{"formula": "S3Sn2", "sg": "P63/mmc, hexagonal", "xc": "vdW-DF-cx", "volume [Å³ per atom]": 23, "measured": "S3Sn2 (Pnma): volume 23.28 Å³/atom (diffraction)"}
{"formula": "HfN2Sc", "sg": "P4/nmm, tetragonal", "case": "spin-orbit: if heavy", "xc": "Eliashberg theory (on r2SCAN's linear response, with PBEsol's spin-orbit correction)", "coherence length without defects in r2SCAN, with any correction for spin-orbit coupling [nm]": 513, "spread of the superconducting gap over the Fermi surface in r2SCAN, with any correction for spin-orbit coupling [%]": 119, "product of λ and the phonons' mean square energy in r2SCAN, with any correction for spin-orbit coupling [meV²]": 954}
{"formula": "FKMoO2", "sg": "P3121, trigonal", "xc": "DFT (LDA)", "volume [Å³ per atom]": 12}
{"formula": "CaWN2", "sg": "P63/mmc", "xc": "DFT (r2SCAN)", "net moment [μB per atom]": 0.0}
{"formula": "Sc6SiS5", "sg": "C2/m", "xc": "DFT (r2SCAN)", "volume [Å³ per atom]": 18}
{"formula": "CuZn", "sg": "P213, cubic", "xc": "DFT (r2SCAN)", "shear modulus [GPa]": 7, "Young's modulus [GPa]": 20, "measured": "CuZn (Pm-3m): shear modulus 36.9 GPa (298 K, Hill average of single-crystal elastic constants, ultrasonic); CuZn (bcc): Young's modulus 98.067 GPa (polycrystal)"}
{"formula": "Ni2Ge3O8", "sg": "C2/m", "xc": "r2SCAN+U", "density [g/cm³]": 5.79, "energy above competing phases [meV/atom]": 78}
{"formula": "Li2BaBiF6", "sg": "Fm-3m", "xc": "DFT (r2SCAN)", "density [g/cm³]": 6.42, "energy above competing phases [meV/atom]": 235, "cohesive energy [eV/atom]": 4.29, "states at Fermi level [per eV per atom]": 0.11}
{"formula": "Al4FeV", "sg": "P4/mmm, tetragonal", "xc": "DFT (r2SCAN)", "shear modulus [GPa]": 90, "Young's modulus [GPa]": 214}
{"formula": "MoO3", "sg": "R3c, rhombohedral", "xc": "r2SCAN+U, an upper bound", "depth of the polar well [meV per atom]": 86.6, "barrier to reversing the polarisation [meV per atom]": 86.6}
{"formula": "TiO2-II", "sg": "Pbcn", "case": "carriers: both", "xc": "PBEsol, with the gap widened to HSE06's", "electronic permittivity with the gap widened to HSE06's": 6.0, "static permittivity with the gap widened to HSE06's": 69.0}
{"formula": "C2NNbTi2", "sg": "Immm, orthorhombic", "case": "spin-orbit: if heavy", "xc": "isotropic Eliashberg theory in r2SCAN", "superconducting temperature by isotropic Eliashberg theory in r2SCAN, with any correction for spin-orbit coupling [K]": 2.9}